Calculated properties

CaH2P4O12 in No. 14 / HSE06 hybrid DFT / calculated smallest direct band-gap energy E_g,dir: 7.78 eV / calculated band gap in the presence of spin-orbit coupling: 7.78 eV
Ba6PtRu2O12Cl2 in No. 164 / HSE06 hybrid DFT / calculated smallest direct band-gap energy E_g,dir: 2.64 eV
HgP2 in No. 164 / r2SCAN+rVV10 / calculated smallest direct band-gap energy E_g,dir: 0.48 eV / calculated band gap in the presence of spin-orbit coupling: 0.15 eV
Cs2TaI2Cl4 in No. 139 / HSE06 hybrid DFT / calculated smallest direct band-gap energy E_g,dir: 1.21 eV
K2Tl3Br5 in No. 12 / HSE06 hybrid DFT / calculated smallest direct band-gap energy E_g,dir: 3.35 eV / calculated band gap in the presence of spin-orbit coupling: 3.03 eV / calculated spin-orbit-corrected direct band-gap energy: 3.18 eV
RbCaInF6 in Imma / r2SCAN meta-GGA / calculated smallest direct band-gap energy E_g,dir: 5.82 eV
Sr2Zn2As3 in No. 12 / GW (G0W0 from r2SCAN) / calculated smallest direct band-gap energy E_g,dir: 0.87 eV / Z factor at the valence band edge: 0.75 / quasiparticle weight at the conduction band minimum: 0.77 / calculated band gap in the presence of spin-orbit coupling: 0.80 eV / calculated spin-orbit-corrected direct band-gap energy: 0.86 eV
Li4GaIrO6 in C2 / HSE06 hybrid DFT / calculated smallest direct band-gap energy E_g,dir: 1.43 eV
BaLaCuTeSeS in No. 62 / r2SCAN+rVV10 / calculated smallest direct band-gap energy E_g,dir: 1.03 eV / calculated band gap in the presence of spin-orbit coupling: 0.99 eV
Al5C3N in P63/mmc / HSE06 hybrid DFT / calculated smallest direct band-gap energy E_g,dir: 3.08 eV / calculated band gap in the presence of spin-orbit coupling: 2.31 eV [experiment: Al5C3N (alloy, P63/mmc): band gap 2.2 eV]
K3Ca2HgF9 in P-3m1 / HSE06 hybrid DFT / calculated smallest direct band-gap energy E_g,dir: 5.67 eV / calculated band gap in the presence of spin-orbit coupling: 5.48 eV / calculated spin-orbit-corrected direct band-gap energy: 5.54 eV
C4H2CuN2O2 in No. 15 / HSE06 hybrid DFT / calculated smallest direct band-gap energy E_g,dir: 3.77 eV
LiZnPO4 in R3 / HSE06 hybrid DFT / calculated smallest direct band-gap energy E_g,dir: 6.26 eV / calculated band gap in the presence of spin-orbit coupling: 6.26 eV
Sr3BiV3O12 in No. 12 / HSE06 hybrid DFT / calculated smallest direct band-gap energy E_g,dir: 4.46 eV / calculated band gap in the presence of spin-orbit coupling: 3.91 eV / calculated spin-orbit-corrected direct band-gap energy: 3.99 eV
CdHfCl6 in No. 163 / HSE06 hybrid DFT / calculated smallest direct band-gap energy E_g,dir: 5.07 eV / calculated band gap in the presence of spin-orbit coupling: 5.04 eV / calculated spin-orbit-corrected direct band-gap energy: 5.04 eV
C16H10CdCl2N10S2 in No. 2 / HSE06 hybrid DFT / calculated smallest direct band-gap energy E_g,dir: 3.83 eV / calculated band gap in the presence of spin-orbit coupling: 3.73 eV
GdTiO3Cl in No. 12 / HSE06 hybrid DFT / calculated smallest direct band-gap energy E_g,dir: 4.96 eV
ordered Sr0.5Ca0.5TcO4 in No. 82 / r2SCAN meta-GGA / calculated smallest direct band-gap energy E_g,dir: 0.49 eV
C3H10N2O2 in No. 33 / HSE06 hybrid DFT / calculated smallest direct band-gap energy E_g,dir: 6.31 eV / calculated band gap in the presence of spin-orbit coupling: 6.31 eV
Tl2CdBr2Cl2 in No. 40 / r2SCAN+rVV10 / calculated smallest direct band-gap energy E_g,dir: 3.29 eV / calculated band gap in the presence of spin-orbit coupling: 2.85 eV
C13H9FN2O4 in No. 4 / HSE06 hybrid DFT / calculated smallest direct band-gap energy E_g,dir: 4.13 eV / calculated band gap in the presence of spin-orbit coupling: 4.13 eV
Cs3PbZn2F9 in No. 164 / HSE06 hybrid DFT / calculated smallest direct band-gap energy E_g,dir: 6.42 eV / calculated band gap in the presence of spin-orbit coupling: 5.09 eV / calculated spin-orbit-corrected direct band-gap energy: 5.69 eV
NaCuScCl6 in C2 / HSE06 hybrid DFT / calculated smallest direct band-gap energy E_g,dir: 2.97 eV
K3Bi3NpSe8 in No. 166 / HSE06 hybrid DFT / calculated smallest direct band-gap energy E_g,dir: 2.16 eV